Within r²SCAN, As2 Cd1 Mg1 Zn1 (No. 142) is found to have an incompressibility of 55 GPa.

Within r²SCAN, Au12 Re3 Ta8 W1 (No. 99) is found to have an incompressibility of 195 GPa.

Within r2SCAN+U, Ba2TaVO6 (I4/mmm) is found to have an incompressibility of 168 GPa.

HfCl2 (P63/mmc) was studied in r2SCAN+D4, where its incompressibility equals 37 GPa.

Ag₂SiO₃ (silver metasilicate) (No. 29) was studied in r2SCAN+rVV10, where its incompressibility equals 86 GPa.

Within r2SCAN+rVV10, Cu2CdP8 (P21/c) is found to have an incompressibility of 82 GPa.

NaAlSn5 (P1) was studied in r2SCAN+rVV10, where its incompressibility equals 43 GPa.

Within r²SCAN, TaC (tantalum monocarbide) (No. 194) is found to have an incompressibility of 335 GPa. Experimentally, TaC (Fm-3m) has a bulk modulus of 344 GPa (room-temperature experiment of Brown et al. 1966).

CaPr3Zn2 (P4/mmm) was studied in r²SCAN, where its incompressibility equals 36 GPa.

Ru3OsSi4 (Im-3m) was studied in r²SCAN, where its incompressibility equals 289 GPa.

As1 Ga1 S1 Zn1 (No. 25) was studied in r²SCAN, where its incompressibility equals 71 GPa.

Ag1 Cd1 (No. 221) was studied in r2SCAN+rVV10, where its incompressibility equals 96 GPa.